Computed values

When cotunnite-type barium dichloride is calculated with PBE+D3(BJ), the calculated minimum vertical band gap is 5.061 eV.

We ran GLLB-SC on Cs2ZnF4 in I4/mmm (at 2 GPa) and found that its calculated energy band gap is 8.50 eV.

We ran DFT-PBE on HfTiCN in P4/mmm, #123 (-0.8% biaxial strain parallel to (100)) and found that its N(E) within ~0.2 eV of E_F is 0.308 states/eV per atom, its Fermi velocity averaged over the Fermi surface is 6.493 10⁵ m/s, its E_strain is 2.672 meV/atom and its mean in-plane stress (negative in compression) is -4.905 GPa.

We ran DFT-PBE on Zr3WO8 in P1 and found that its theoretical density is 6.964 g/cm^3, its mean nearest-neighbour (NN) spacing is 2.067 angstrom, its a is 5.125 angstrom, its lattice constant b is 5.185 angstrom, its lattice parameter c is 5.348 angstrom and its average distance from the Zr site to its 7 nearest neighbors is 2.172 angstrom.

When a sheet of ordered Sn0.5Ge0.5Se2 (in-plane ε_xx = ε_yy = -1.2%) is calculated with DFT-PBE (remark: without LO-TO splitting), the highest Γ-point phonon frequency is 278 cm⁻¹.

When 3R-gallium monoselenide is calculated with GW (G0W0 from PBE), the calculated minimum vertical band gap is 1.707 eV. When it is measured, the band gap is 2.0 eV.

When rock salt caesium chloride in Fm-3m, #225 is calculated with DFT-PBE, the mean clamped-ion dielectric constant is 2.367, the long-wavelength refractive index n_∞ averaged over polarisation directions is 1.539 and the refractive index difference n_e − n_o is 0.000. Experiment gives it a refractive index of 1.534 (B1, at 589 nm, high-temperature form). Experiment gives CsCl (phase not stated) an electronic permittivity of 2.6 (from n squared).

We ran DFT-PBE on yttrium orthoscandate in Pnma, #62 and found that its ΔE (vs. P2/m phase) is -88.50 meV/atom.

When AlGa2PSb2 in P3m1, #156 is calculated with DFT-r2SCAN, the ΔH_f is -0.25 eV per atom.

We ran DFT-PBEsol on NiFeB2 in P21/c, #14 and found that its mean atomic volume is 7.7 A^3/atom.

We ran DFT-PBE on Cd2Pt2MnCr in Pm, #6 and found that its mean atomic volume is 20.3 A^3/atom.

We ran DFT-PBEsol on PbSi5C3Ge3 in Pm, #6 and found that its mean atomic volume is 16.3 A^3/atom.